Q: What does PBEsol give for orthorhombic Ag2AsS3 (Imm2) (-3% biaxial strain in the (100) plane)?
A: The longest As–X distance (X = first-shell neighbor) is 2.388 Å and the (100) out-of-plane strain is 1.947 %.

Task: estimate the rVV10 result for cinnabar (HgS) (P3221) (+1.6% biaxial strain in the (11-20) plane).
Answer: cell volume per atom 26 Å^3/atom
Measurements on unstrained HgS (P3221) find a volume of 23.55 Å³/atom (diffraction).

Q: What does N12 give for monoclinic Sc2HgSe2Te2 (C2) (+1.5% biaxial strain in the (001) plane)?
A: The computed min. direct gap is 1.321 eV.

Task: estimate the r²SCAN result for monoclinic Y6C3Se2S (C2/m) (at 4.5 GPa).
Answer: longest S–X distance (X = first-shell neighbor) 2.831 Å and volume change -3.876 %